CaFe3O(PO4)3 (P21/m): theory against experiment

Volume. Calculations give 12.01 Å³/atom with r2SCAN+U. Experiment gives 11.91 Å³/atom (293 K, diffraction).